DFT results

formula & space group & case & theory & remark & atomic volume [Å³/atom] & experiment \\
\hline
Mn3Ir & P63/mmc & - & DFT-LDA & - & 11.1 & - \\
Zr$_3$La$_2$K$_2$O$_{10}$ & I4/mmm, tetragonal & - & GGA-PBE & - & 15.5 & - \\
ordered Cd$_{0.5}$Hg$_{0.25}$Zn$_{0.25}$Te & P3m1, trigonal & - & SevenNet-0 (machine-learned potential) & - & 34.7 & - \\
ordered Ge$_{0.5}$Si$_{0.5}$O$_2$ & Cmmm, orthorhombic & [100] axis strained uniaxially by -1.5% & GGA-PBEsol & - & 8.5 & - \\
SnPb$_2$Se$_3$ & I4/mmm, tetragonal & at p = 1 GPa & GGA-PBEsol & - & 27.2 & - \\
TiS$_2$ & I$\bar{4}$2d, tetragonal & at p = 0.5 GPa & GGA-PBEsol & - & 23.4 & TiS2 (C2/m) at ambient pressure: volume 39.12 Å³/atom (diffraction) \\
Ni$_3$B & Pnma, orthorhombic & [010] axis strained uniaxially by -2.4% & r2SCAN meta-GGA & - & 9.1 & unstrained Ni3B (Pnma): volume 9.48 Å³/atom (293 K, diffraction) \\
ordered AlP$_{0.75}$As$_{0.25}$ & Amm2, orthorhombic & [010] axis strained uniaxially by +1.2% & GFN1-xTB (tight binding) & - & 21.5 & - \\
RhRu & C2, monoclinic & - & AM05 & - & 13.2 & - \\
Mo$_2$WNbS$_8$ & P3m1, trigonal & +1.5% isotropic strain within the (0001) plane & GFN1-xTB (tight binding) & - & 17.6 & - \\
Se & P3$_1$21, trigonal & [0001] axis strained uniaxially by +1% & MACE-MPA-0+D3(BJ) (machine-learned potential) & doubtful: it relaxed to a cell whose proportions differ from the given one's by over 8% & 28.7 & unstrained Se (P3221): volume 27.10 Å³/atom (diffraction) \\
GaAs & - & - & GGA-PBE & - & 23.8 & volume 22.59 Å³/atom (diffraction) \\
ordered Ga$_{0.5}$Al$_{0.5}$N & P4/mmm, tetragonal & [001] axis strained uniaxially by -3% & GGA-PBE & - & 9.0 & - \\
Ge$_3$TiO$_8$ & Cmmm, orthorhombic & - & SevenNet-0 (machine-learned potential) & doubtful: it relaxed to a cell whose proportions differ from the given one's by over 8% & 11.2 & - \\
ordered Ga$_{0.625}$Al$_{0.375}$N & Cm, monoclinic & [001] axis strained uniaxially by -1% & PET-OMat-S (machine-learned potential) & - & 11.3 & - \\
Ba2SrTi3O9 & Pmm2 & - & r2SCAN meta-GGA & - & 12.6 & - \\